Simulation summary

When Pd$_3$Au$_4$FeMn [P-1] (P-1 site ordering, fraction of unlike pairs = 67%) is calculated with PET-OMat-S (machine-learned potential), the volume is 16 Å^3/atom. We ran r²SCAN on W$_2$Ta$_5$ [C2/m] (-1% isotropic strain within the (001) plane) and found that its volume is 17 Å^3/atom. We ran GGA-PBEsol on Ni$_3$ZrSr$_2$Sb$_4$ [P-4m2] and found that its volume is 22 Å^3/atom. We ran PET-OMat-S (machine-learned potential) on Au7Li [I4/mmm] and found that its volume is 17 Å^3/atom. We ran GGA-PBEsol on TaSTe [F-43m] and found that its volume is 24 Å^3/atom. When Au$_5$Hf [Cmmm] is calculated with GGA-PBEsol, the volume is 18 Å^3/atom. We ran GGA-PBEsol on CuSe [C2/m] and found that its volume is 17 Å^3/atom. Experimentally, CuSe (P63/mmc) has a volume of 19.31 Å³/atom (diffraction). We ran SevenNet-l3i5 (machine-learned potential) on Pb$_7$S$_5$Se$_2$ [R-3m] (at p = 2 GPa) and found that its volume is 27 Å^3/atom.